First-principles data

Formula; Space group; System; Theory; Result; experimental value
Co1 F4 Ni1; Cmmm; +1.2% biaxial strain in the (001) plane; GGA-PBE; "length of lattice vector a 6.768 Å; unit cell dimension b 6.773 Å; length of lattice vector c 3.117 Å; volumetric mass density 4.501 g/cc; mean nearest-neighbor separation 2.046 Å; smallest first-neighbour distance of nickel 2.042 Å"; -
Cl4 Ge1 Pb1; R-3m; -; GGA-PBE; "length of lattice vector a 4.871 Å; length of lattice vector c 23.41 Å; volumetric mass density 4.366 g/cc; mean nearest-neighbor separation 2.886 Å"; -
Bi1 Pb1 Zn2; Pm; -; GGA-PBE; "length of lattice vector a 4.328 Å; unit cell dimension b 4.243 Å; length of lattice vector c 5.715 Å; volumetric mass density 9.289 g/cc; mean nearest-neighbor separation 2.830 Å; conventional-cell β 111.3 degrees"; -
S2 Se2 Te1 Zn5; R3m; +0.8% biaxial strain in the (0001) plane; GGA-PBEsol; "length of lattice vector a 4.001 Å; length of lattice vector c 48.52 Å; volumetric mass density 5.012 g/cc; mean nearest-neighbor separation 2.400 Å; smallest first-neighbour distance of selenium 2.422 Å; first-shell Se bond distance (max.) 2.449 Å"; -
HfSi; Cmmm; started as Cmmm; GGA-PBE; "length of lattice vector a 3.890 Å; unit cell dimension b 4.763 Å; length of lattice vector c 3.811 Å; volumetric mass density 9.716 g/cc; mean nearest-neighbor separation 2.723 Å; min. NN distance for Hf 2.723 Å"; HfSi (Pnma): density = 10.28 g/cm³ (X-ray)
Mg1 O4 Zn3; P3m1; -0.8% biaxial strain in the (0001) plane; r²SCAN; "length of lattice vector a 3.225 Å; length of lattice vector c 10.45 Å; volumetric mass density 5.017 g/cc; mean nearest-neighbor separation 1.967 Å; smallest first-neighbour distance of zinc 1.968 Å; first-shell Zn bond distance (max.) 1.982 Å"; -
B3 Cr5; I4/mcm; -3.6% uniaxial strain along [001]; GGA-PBE; "length of lattice vector a 5.483 Å; length of lattice vector c 9.582 Å; volumetric mass density 6.742 g/cc; mean nearest-neighbor separation 2.083 Å; smallest first-neighbour distance of chromium 2.135 Å; first-shell Cr bond distance (max.) 2.469 Å"; unstrained B3 Cr5 (B3 Cr5 type, I4/mcm): a = 5.46 Å
ferroelectric sodium nitrite; -; -2.4% biaxial strain in the (100) plane; GGA-PBEsol; "length of lattice vector a 3.642 Å; unit cell dimension b 5.288 Å; length of lattice vector c 5.387 Å; volumetric mass density 2.209 g/cc; mean nearest-neighbor separation 1.563 Å; smallest first-neighbour distance of oxygen 1.266 Å"; "NaNO2 (Imm2): a = 3.665, b = 5.358, c = 5.67 Å (diffraction, on the paper's own axes); unstrained NaNO2 (β, Imm2): density = 2.168 g/cm³ (298 K)"